1. stannic oxide (SnO2) (Ama2): SOGGA volume 22 Å³ per atom [experiment: SnO2 (P42/mnm): volume = 11.91 Å³/atom (diffraction)]
2. rubidium tetrachlorozincate (Rb2ZnCl4) (I4/mmm): HSE06 (remark: without LO-TO splitting) top optical phonon 214 cm⁻¹
3. CaMgTl2I6 (Pm): r2SCAN+rVV10 lattice constant a 9.041 Å, lattice constant b 4.454 Å, lattice constant c 9.720 Å, density 5.277 g/cm³, mean distance to the nearest neighbour 3.056 Å, β of the conventional cell 96.99 °
4. Zr4AuInN2 (P-6m2): r2SCAN energy of formation -1.2 eV per atom
5. KAgC2 (P4/mmm), -2.25% biaxial strain in the (110) plane, other dimensions held: HSE06 theoretical band gap 3.3 eV
6. HfZn (P4/nmm): MACE-MPA-0 (machine-learned potential) volume 18 Å³ per atom
7. In2SbGaAlAs5 (Cm), uniaxial [001] strain of +1.5%: r2SCAN volume 27 Å³ per atom
8. Mo3Rh (Fm-3m): PBEsol volume 15 Å³ per atom
9. LaYAl2 (Amm2): LAK volume 29 Å³ per atom
10. BaSe2Te (Cc): PBEsol elastic Debye temperature 144.0 K
11. RbInAsH (P3m1): PBEsol on HSE06 bands + spin-orbit coupling electron mobility at 300 K (mean over directions) 790.9 cm²/(V s), electron mobility at 300 K (in the basal plane) 1058 cm²/(V s), electron mobility at 300 K (along c) 256.4 cm²/(V s), hole mobility at 300 K (mean over directions) 85.67 cm²/(V s), hole mobility at 300 K (in the basal plane) 127.8 cm²/(V s), hole mobility at 300 K (along c) 1.436 cm²/(V s)
12. NbTiAl (Imma): PET-OMat-S (machine-learned potential) energy of formation -0.1 eV per atom
13. RuAsP (Pmn21): BEEF-vdW energy of formation -0.4 eV per atom
14. Mo4W3Al (Pmmm): PBEsol density of states within about 0.2 eV of the Fermi level 0.774 states/eV per atom, shear modulus (Hill average) 108.8 GPa, Young's modulus (Hill average) 287.1 GPa, Poisson's ratio (Hill average) 0.320, longitudinal speed of sound in a polycrystal 5.622 km/s, transverse speed of sound in a polycrystal 2.891 km/s
15. Al3InP2As2 (Pmm2): r2SCAN bulk modulus 78 GPa
16. TaW2 (Cmcm), on the lattice of TaNb2: PBEsol density of states within about 0.2 eV of the Fermi level 0.468 states/eV per atom
17. CrPt2Ni (P4/mmm): HSE06 theoretical band gap 0.0 eV
18. calcium fluorosilicate (CaSiF6) (Fm-3m): PBEsol static permittivity 4
19. Cd4SnS4Te (R3m): r2SCAN volume 22 Å³ per atom
20. YTa2Ru3 (P4/mmm): PET-OMAD-S (machine-learned potential) energy of formation -0.4 eV per atom
21. antiperovskite Mg3NAs, 10 GPa: vdW-DF theoretical band gap 1.8 eV
22. GaSbOS2 (P4/nmm): rVV10 volume 20 Å³ per atom
23. AuCu5 (P4/mmm): PBEsol resistivity times mean free path, ρλ (along c) 7.858 10⁻¹⁶ Ω m²
24. BaIr2Cu (R3m): PET-OMat-S (machine-learned potential) volume 23 Å³ per atom